First-principles data

| formula | space group | method | formation energy per atom [eV per atom] | observed |
|---|---|---|---|---|
| ferroelectric LiTaO3 | R3c | DFT (r2SCAN) | -3.0 | formation enthalpy -1416 kJ/mol (rhombohedral, powder, 298 K, oxide melt solution calorimetry with thermochemical cycle) |
| cubic CsZn2InF6 | Fm-3m | hybrid DFT (HSE06) | -2.4 | - |
| tetragonal Fe2GeO5 | I41/amd | PBE+U | -1.7 | - |
| cubic SrDyRh2 | Fm-3m | DFT (PBE) | -0.4 | - |
| Co(OH)2 | P-3m1 | hybrid DFT (HSE06) | -1.2 | formation enthalpy -539.7 kJ/mol (pink, 298.15 K) |
| cubic CsH | Fd-3m | DFT (r2SCAN) | 0.2 | CsH (NaCl type, Fm-3m): formation enthalpy -49.9 kJ/mol (298 K) |
| monoclinic NaNi2CoO6 | C2/m | r2SCAN+rVV10 | -1.2 | - |
| rhombohedral LiGdO2 | R-3m | DFT (PBE) | -2.7 | - |
| trigonal Cs2PbSnI6 | P-3m1 | hybrid DFT (HSE06) | -1.1 | - |
| monoclinic Mg3Ni2O6 | C2 | DFT (r2SCAN) | -2.1 | - |
| orthorhombic InCl | Cmcm | r2SCAN+rVV10 | -1.0 | InCl (P213): formation enthalpy -186 kJ/mol (298 K) |
| trigonal CuAlP2S6 | P-31c | r2SCAN+rVV10 | -0.5 | - |